DFT results

PET-OMAD-S (machine-learned potential) gives CdHg₂ (I4/mmm, tetragonal) (on the lattice of Hf2Cd) a lowest optical phonon frequency at Γ (imaginary shown as negative) of 28.47 1/cm.
PBEsol predicts that AlGaN₂ (P3m1, trigonal) has an a-axis lattice constant of 3.147 Å, a cell length c of 10.18 Å, a D_calc of 4.744 g/cc and an average nearest-neighbor distance ⟨d_NN⟩ of 1.911 Å.
Measurements on In2Ag (I4/mcm) find a volume of 22.17 Å³/atom (diffraction). PBE predicts that In₂Ag (I4/mcm, tetragonal) has a V/N of 25 Å3/atom.
r2SCAN predicts that Hf₂N₂O (I4/mmm, tetragonal) has a computed bandgap energy of 2.4 eV.
PBE gives Al₉NbTaTi (Fmm2, orthorhombic) (+4.5% shear strain between [001] and [010]) a density of states N(E) averaged over approximately E_F ± 0.4 eV of 0.275 states/eV per atom, an energy difference ΔE with respect to the unstrained lattice of 10.10 meV/atom and a τ of 4.529 GPa.
PBEsol predicts that Si₃GeSn₂ (Imm2, orthorhombic) (+2% uniaxial strain along [010]) has a distance from Si to its farthest first-shell neighbor of 2.592 Å and a ⟨ε_⊥⟩ of -0.473 %.
As measured, AlSb (phase not stated) has a band gap of 1.6 eV (indirect, conduction minimum near X). HSE06@PBE predicts that wurtzite AlSb (P63mc) has a computed bandgap energy of 1.5 eV.
In the lab, unstrained GeBiSbTe4 (trigonal, R-3m) shows a band gap of 0.2 eV. rVV10 gives GeBiSbTe₄ (R3̄m, rhombohedral) (+1% uniaxial strain along [1-100]) a computed bandgap energy of 0.4 eV.
vdW-DF-C09 predicts that SnPbK₂IBr₅ (Pmmm, orthorhombic) has an average electron effective mass of 0.14 m_0.
PBEsol gives LiCs₂SbBr₆ (Amm2, orthorhombic) (+1.5% shear strain between [001] and [100]) a computed lowest direct bandgap of 0.424 eV.
r2SCAN gives Al₃Cu₂Ni (Fmm2, orthorhombic) (on the lattice of IrCu2Al3) an average nearest-neighbor distance ⟨d_NN⟩ of 2.403 Å and an avg. NN distance at the Ni site (13 neighbors) of 2.782 Å.
PBE predicts that MgCaAsCl (Pmm2, orthorhombic) has a formation energy of -1.2 eV/atom.
PBEsol gives Cd₂AsBr (P3m1, trigonal) a formation energy of -0.3 eV/atom.
PBE predicts that TiZrO₄ (P2₁2₁2, orthorhombic) (-0.5% biaxial strain in the (010) plane) has an energy difference ΔE with respect to the unstrained lattice of 0.659 meV/atom and an average of the two in-plane principal stresses (tension taken as positive) of -1.573 GPa.
r2SCAN gives W₂VN₃ (Amm2, orthorhombic) a density of states N(E) averaged over approximately E_F ± 0.2 eV of 0.495 states/eV per atom.
WC predicts that BaGeF₆ (R3̄m, rhombohedral) (+0.8% biaxial strain in the (0001) plane) has a computed bandgap energy of 5.3 eV.